A nanosheet of ordered InSe0.75S0.25 (space group Pm, monoclinic) (number of layers: 2) was studied in r2SCAN+D3(BJ) (remark: doubtful), where its VBM depth below vacuum equals 6.06 eV.
Within HSE12s, a (100) film of MnAu3 (about 8 Å thick, with Ag for the outermost Au) is found to have a density of states N(E) averaged over approximately EF ± 0.2 eV of 0.376 states/eV per atom and a highest spin moment of any atom of 4.675 Bohr magnetons.
Ga_{Rh}^{×} in CaGa3Rh (space group I4mm, tetragonal) (25-atom simulation cell) was studied in rMS-RPBEl, where its density of states N(E) averaged over approximately EF ± 0.4 eV equals 0.430 states/eV per atom.
Within DFT-PBEsol, Al5Co4Pd(110) (space group P4/mmm, tetragonal) (4.0 Å thick film) is found to have a work function Φ of 4.84 eV.
Within hybrid DFT (HSE06), Hg_{Au} in AuGaPt6 (space group P4/mmm, tetragonal) (on 1 of 4 sublattice sites) is found to have a density of states N(E) averaged over approximately EF ± 0.4 eV of 0.676 states/eV per atom.
Sc_{Cu}^{×} in Cu4RhSc (space group F-43m, cubic) (24-atom simulation cell) was studied in DFT (r2SCAN), where its mean outward relaxation of the nearest neighbours around the defect equals 0.066 Å and its maximum host-atom displacement equals 0.125 Å.
BiLuO4(001) (space group P2/c, monoclinic) (10.8 Å thick film) was studied in r2SCAN+SOC (remark: doubtful: it includes the strain energy of another functional's geometry), where its surface energy equals 1.18 J m-2.
BaGa2Ni(001) (space group Cmcm, orthorhombic) (10.6 Å thick film) was studied in DFT (r2SCAN), where its density of states N(E) averaged over approximately EF ± 0.2 eV equals 0.609 states/eV per atom.
Within DFT-PBEsol, Sn_{Pt} (site 1 of 2) in AlPt2 (space group Pnma, orthorhombic) (on 1 of 16 sublattice sites) is found to have a substitution energy E_sub of 1.14 eV.
Within DFT (r2SCAN), Hf_{Ti} in PPt5Ti (space group P4/mmm, tetragonal) (on 1 of 4 sublattice sites) is found to have an a-axis length of 3.949 Å, a lattice parameter c of 6.891 Å, an avg. dopant–NN distance (12 neighbors) of 2.825 Å and a volume change per atom of 1.007 %.
Within HSE12, a (100)-oriented slab of magnesium tin nitride (MgSnN2) (thickness ≈ 9 Å, indexed as {10-10} in the underlying hexagonal cell) is found to have a calculated bandgap energy of 1.47 eV.
Experimentally, LiAlSe2 (Pna21) has a band gap of 3.6 eV (powder, optical band gap). LiAlSe2 (space group I-42d) was studied in evGW0@r2SCAN, where its calculated largest Eg near the Fermi energy equals 4.620 eV and its calculated ε(lowest unoccupied) − ε(highest occupied) equals 4.620 eV.
Within DFT-PBEsol, CuGe2Pt3Sc3(10-10) (space group P-62m, hexagonal) (11.4 Å thick film) is found to have a surface energy of 1.87 J m-2.
Within DFT-PBEsol, N_{i}^{×} in Al7Cr (space group Fm-3m, cubic) (32-atom simulation cell) is found to have a density of states N(E) averaged over approximately EF ± 0.4 eV of 0.482 states/eV per atom, a spin polarization near the Fermi level of -1.41 % and a highest spin moment of any atom of 2.553 Bohr magnetons.
A neutral F interstitial in LiVF4 (space group Cmmm) (24-atom cell, from the pure elements) was studied in DFT (r2SCAN) (remark: doubtful: it includes the strain energy of another functional's geometry), where its formation enthalpy equals -1.19 eV.
ordered InTe0.5Se0.5 (space group Cm, monoclinic) was studied in MGGAC, where its calculated minimum vertical band gap equals 1.950 eV.
The (100) surface of Y2RhAl4Ge2 (space group I4/mmm) (8.3 Å film) was studied in DFT-PBEsol, where its density of states N(E) averaged over approximately EF ± 0.2 eV equals 0.525 states/eV per atom.
Fe2SnU2(100) (space group P4/mbm, tetragonal) (7.2 Å thick film) was studied in DFT (LDA) (remark: doubtful), where its work function Φ equals 3.46 eV.
Within PET-OMat-S (machine-learned potential), CaGaSiZn2 (space group I-4m2, tetragonal) is found to have a bulk modulus B0 of 55 GPa.
Within PBEsol+DMFT, RuCo4Al4Si (space group Amm2) is found to have a maximum PM-phase persistent d-shell moment of 0.166 Bohr magnetons, a maximum equal-time d-shell moment of 1.327 Bohr magnetons and an effective mass enhancement of 1.389.
Within vdW-DF-C09, a (001)-oriented slab of Co3Ru2 (roughly 13 Å in thickness, a {110} face of the cubic parent, outermost ruthenium substituted with copper) is found to have a calculated bandgap energy of 0.00 eV.
Li substituting for Na in KNaTa2O6 (space group Fm-3m) (1 in 4) was studied in optB88-vdW (remark: doubtful: it includes the strain energy of another functional's geometry), where its substitution energy E_sub equals 0.15 eV.
MgZn3V2O8 (space group R-3m) was studied in MACE-MPA-0 (machine-learned potential), where its isotropic shear modulus μ (Hill approximation) equals 51.05 GPa, its Young's modulus E in the Hill approximation equals 137.9 GPa, its highest zone-center phonon frequency of the computed cell equals 704.6 1/cm, its mixing energy relative to Mg2VO4 and Zn2VO4 in the Fd-3m structure equals -1.877 meV/atom, its Poisson's ratio (Voigt–Reuss–Hill average) equals 0.351 and its aggregate compressional wave velocity VP equals 6.771 km/s.
Te_{i}^{×} in As3Sb2TeY6 (space group P-1, triclinic) (36-atom simulation cell) was studied in BEEF-vdW, where its density of states N(E) averaged over approximately EF ± 0.4 eV equals 0.241 states/eV per atom.
Nb2TaW13 (space group Amm2, orthorhombic) was studied in SG4, where its density of states N(E) averaged over approximately EF ± 0.4 eV equals 0.417 states/eV per atom.
Within DFT (r2SCAN), Zn_{Ta} in Ba3O9SrTa2 (space group P-3m1, trigonal) (on 1 of 4 sublattice sites) is found to have a substitution energy E_sub of 11.59 eV.
Experimentally, GaP0.25As0.75 (alloy, F-43m) has a band gap of 1.72 eV (film, photoluminescence). Within TPSSh, P_{As}^{×} (site 2 of 6) in ordered GaP0.25As0.75 (space group P3m1, trigonal) (48-atom simulation cell) is found to have a calculated largest Eg near the Fermi energy of 1.310 eV and a calculated ε(lowest unoccupied) − ε(highest occupied) of 1.310 eV.
Sb_{Se} (next to 3 Zr) in Hf2Se2Te4Zr (space group P3m1, trigonal) (on 1 of 8 sublattice sites) was studied in rVV10, where its substitution energy E_sub equals 2.01 eV.
Within hybrid DFT (HSE06), Ag_{Mo} in molybdenum diphosphide (MoP2) (space group Cmc2_1, orthorhombic) (8.33% Ag doping) is found to have a density of states N(E) averaged over approximately EF ± 0.4 eV of 0.119 states/eV per atom.
Within PET-MAD-S 1.6 (machine-learned potential), Ga3InN2Sb2 (space group R3m, rhombohedral) is found to have a formation energy of 0.11 eV atom⁻¹.
Experimentally, CsH (Fm-3m) has a band gap of 4.4 eV (at zero pressure). Within hybrid DFT (HSE06), V_{Cs}^{×} in caesium hydride (CsH) (space group P6_3/mmc, hexagonal) (36-atom simulation cell) is found to have a calculated largest Eg near the Fermi energy of 3.192 eV and a calculated ε(lowest unoccupied) − ε(highest occupied) of 0.000 eV.
Within SOGGA11, Sn_{In} in Cu5In (space group P-62m, hexagonal) (on 1 of 6 sublattice sites) is found to have a density of states N(E) averaged over approximately EF ± 0.4 eV of 0.304 states/eV per atom.